hcp rhenium / PBEsol / bulk modulus 393 GPa [measured: bulk modulus = 372 GPa (298 K, isothermal)]
Al1 As2 In2 Sb1 (space group I-4m2) / PW91 / bulk modulus 49 GPa
Al3 As1 P2 (space group Imm2) / MACE-MPA-0 (machine-learned potential) / bulk modulus 94 GPa
NbWMo2Se8 (space group Pmm2) / GFN1-xTB (tight binding) / bulk modulus 50 GPa
W (space group Im-3m) / LDA / bulk modulus 345 GPa [measured: bulk modulus = 323 GPa]
Cu (space group Fm-3m) / PBE / bulk modulus 139 GPa [measured: bulk modulus = 140 GPa (293 K, soft)]
wurtzite aluminum antimonide (space group P63mc) / LDA / bulk modulus 57 GPa [measured: AlSb (sphalerite, F-43m): bulk modulus = 59.3 GPa (300 K, from elastic constants, ultrasonic wave propagation)]
Fe3Co3Zn2C2 (space group P4mm) / SevenNet-l3i5 (machine-learned potential) / bulk modulus 191 GPa
Mn2Pt3Ni3 (space group P4mm) / MACE-MPA-0 (machine-learned potential) / bulk modulus 209 GPa
Mo1 Nb1 Pt4 Si6 (space group Pm) / MACE-MPA-0 (machine-learned potential) / bulk modulus 184 GPa
ordered Cs0.5Rb0.5F (space group P4/mmm) / SevenNet-l3i5+D3(BJ) (machine-learned potential) / bulk modulus 29 GPa
Al2 P4 Sc1 Y1 (space group R-3m) / PET-OMAD-S (machine-learned potential) / bulk modulus 98 GPa